1. rhombohedral sodium niobate (R3m): DFT (PBE) cell volume per atom 12.7 Å³ per atom [expt.: NaNbO3 (Pbcm): volume 11.89 Å³/atom (diffraction)]
2. orthorhombic NaV$_3$NbO$_9$ (Pmn2$_1$): PBE+U cell volume per atom 13.1 Å³ per atom
3. trigonal Sr$_3$HfTi$_2$O$_9$ (P$\bar{3}$m1): DFT (r2SCAN) cell volume per atom 12.6 Å³ per atom
4. triclinic BaYV$_2$O$_6$ (P$\bar{1}$): PBE+U cell volume per atom 12.3 Å³ per atom
5. orthorhombic FeNiB (Fmmm), -1% biaxial strain in the (010) plane: DFT (PBE) cell volume per atom 8.8 Å³ per atom
6. trigonal ordered In$_{0.25}$Ga$_{0.75}$Te$_{0.125}$Se$_{0.875}$ (P3m1): PBE+D3(BJ) cell volume per atom 26.3 Å³ per atom
7. AuTe2I (Pmma): DFT (PBE) cell volume per atom 32.5 Å³ per atom [expt.: volume 30.24 Å³/atom (diffraction)]
8. tetragonal La$_3$TiAl$_2$O$_9$ (P4/mmm): MACE-MPA-0 (machine-learned potential) cell volume per atom 11.5 Å³ per atom